(H3O)NO3·2H2O (P212121): calculated and measured properties

### Volume
| source | value | notes |
|---|---|---|
| experiment | 8.54 Å³/atom | diffraction |
| r2SCAN+rVV10 | 7.94 Å³/atom | calculated |

### Density
| source | value | notes |
|---|---|---|
| experiment | 1.583 g/cm³ | solid, 194 K |
| experiment | 1.621 g/cm³ | orthorhombic, single crystal, 85 K, measured density |
| r2SCAN+rVV10 | 1.75 g/cm³ | calculated |